Calculated properties

Compound  Symmetry  System  Functional  Calculated E_g [eV]  observed
AgPN2  I-42d  -  HSE06  3.36  -
CdCu2In2Se5  No. 8  -  SCAN0  1.38  -
BaO3Sb  No. 148  -2.25% (11-20) biaxial strain  GW (G0W0 from r2SCAN)  1.73  unstrained BaO3Sb (breathing-distorted cubic perovskite, Fm-3m): smallest direct gap = 2.54 eV (powder, 300 K, diffuse reflectance spectroscopy)
I4MnRb2  No. 139  -  M06-SX  4.01  -